Hf2O8TiW [Cmmm, no. 65], Ta atom occupying a Hf lattice site, 1 in 4 by DFT-LDA (remark: doubtful: the cells may differ in a second way, such as a distortion that only some of them made, so their differences needn't come from the stated change) -> ⟨dNN⟩ (dopant site, 6-fold coordination) 1.983 angstrom
C2Hf3N [I4/mmm, no. 139], (0 0 1) surface, 20.6 Å film by r²SCAN -> electronic density of states near the Fermi level (within about 0.2 eV) 0.162 states/eV per atom
ordered In0.5Ga0.5N [Cm, no. 8] by GGA-PBEsol -> density 6.650 g/cc, mean NN distance 1.996 angstrom, unit-cell parameter a 5.822 angstrom, lattice parameter b 10.07 angstrom, c 5.429 angstrom, cell angle beta (conventional cell) 90.00 °
Ge2S7SeSn2, two-dimensional (2D) nanosheet by PBE+D3(BJ) (remark: doubtful: it includes the strain energy of another functional's geometry) -> formation enthalpy -0.32 eV atom⁻¹
AgCo2 [I4/mmm, no. 139], (1 1 0) surface, 3.8 Å film by GGA-PBEsol -> surface formation energy 1.99 J/m²
ordered WS0.5Se1.5 [P3m1, no. 156], As atom occupying a Se lattice site (site 3 of 3), 8.33% As by HSE (remark: doubtful) -> total spin moment ms of the cell 0.500 μB, largest single-site spin moment (m_max) 0.087 μB
Cu5Pt [Cmmm, no. 65] by MACE-MPA-0 (machine-learned potential) -> wavenumber of the lowest-lying optical phonon at the Brillouin zone centre (negative if imaginary) 113.5 cm⁻¹
In9AlGa2Se12 [P31m] by r2SCAN+D3(BJ) (remark: doubtful: it includes the strain energy of another functional's geometry) -> formation enthalpy -0.66 eV atom⁻¹
Bi2InSbS2Te4, neutral Bi-on-S antisite (next to 3 Bi, 2 In and 1 Sb) in a sheet, 20-atom cell by LAK (remark: doubtful) -> E_vac − EF 4.95 eV
ordered W0.5Mo0.5Te2 [P-6m2, no. 187], Ta atom occupying a W lattice site, 1 in 4 by rev-vdW-DF2 -> calculated largest Eg near the Fermi energy 0.554 eV, calculated HOMO-LUMO energy gap ΔEHL 0.000 eV
HfN2V [P-6m2, no. 187], (11-20) surface, 8.9 Å film by r²SCAN -> electronic density of states near the Fermi level (within about 0.2 eV) 0.474 states/eV per atom
ordered W0.5Mo0.5Se2, P atom occupying a Se lattice site (next to 2 Mo and 1 W) in a sheet, 1 in 24 by GGA-PBEsol (remark: doubtful) -> E_vac − EF 5.39 eV
F3Lu [P-3m1, no. 164] by HSE06@PBE -> calculated smallest direct gap 10.12 eV
KSbSe2 [P2/c, no. 13] by GGA-PBEsol -> harmonic mean of the directional hole effective masses 1.306 mₑ
PtCoO2 [R-3m] by r²SCAN -> electronic density of states near the Fermi level (within about 0.4 eV) 0.195 states/eV per atom
NaTaO3 [R-3] by MACE-MPA-0 (machine-learned potential) -> V/N 13.4 A^3/atom; vs lab value: NaTaO3 (Pnma): volume = 12.54 Å³/atom (diffraction)
ordered Si1.5Ge1.5N4 [Pm, no. 6], neutral vacant N site (site 2 of 8), 28-atom cell, from the pure elements by GGA-PBEsol -> E_f 4.41 eV
N4Si3, (0001) surface slab, about 7 Å thick by HSE06@PBE -> calculated smallest direct gap 3.323 eV
CdMgSTe [P3m1, no. 156], under +1% of biaxial strain in the (0001) plane (on the ordered crystal's own axes) by HSEsol -> calculated largest Eg near the Fermi energy 1.413 eV, calculated HOMO-LUMO energy gap ΔEHL 1.413 eV
chalcopyrite CuGaSe2 [I-42d, no. 122], Pb atom occupying a Cu lattice site, under -1.6% of biaxial strain in the (001) plane, 1 in 8 by PET-OMat-S (machine-learned potential) -> substitution energy 1.52 eV
AsGa2N [R3m, no. 160], (11-20) surface, 5.4 Å film by r²SCAN (remark: doubtful: it includes the strain energy of another functional's geometry) -> surface formation energy 0.50 J/m²
tetragonal O2Zr, Nb atom occupying a Zr lattice site, 1 in 8 by GGA-PBE -> total spin moment ms of the cell 0.999 μB
Hg2In [I4/mmm] by GGA-PBEsol -> unit-cell parameter a 3.671 angstrom, c 10.72 angstrom, density 11.86 g/cc, mean NN distance 3.141 angstrom, minimum nearest-neighbour distance 3.131 angstrom
C2NbSi [P3m1, no. 156], (11-20) surface, 8.0 Å film by GGA-PBE -> E_vac − EF 4.18 eV